DFT results

Formula  Space group  Case  Theory  Result  expt.
cubic Al8NiPt3  #221  -  HSE  volume 16.6 Å³ per atom  -
cubic Se2Ti  #227  -  r²SCAN  longitudinal speed of sound in a polycrystal 4.056 km/s; transverse speed of sound in a polycrystal 2.325 km/s; elastic Debye temperature 272.1 K  Se2Ti (hexagonal layered, charge density wave state, P-3m1): Debye temperature 244 K (ceramic, calorimetric, low-temperature heat capacity fit)
rhombohedral In6O12W  #148  -3.6% [0001] uniaxial strain  GGA-PBEsol  lowest optical phonon at the zone centre (negative if imaginary) 83.41 cm⁻¹; mean electronic relative permittivity 5.421; long-wavelength refractive index (mean over directions) 2.328; birefringence (extraordinary less ordinary index) -0.080  -
Ba2HFBr2  P-4m2  -  vdW-DF2  elastic constant C13 26.92 GPa; elastic constant C33 44.11 GPa; elastic constant C44 17.69 GPa; Poisson's ratio (Hill average) 0.291; longitudinal speed of sound in a polycrystal 3.516 km/s; transverse speed of sound in a polycrystal 1.908 km/s  -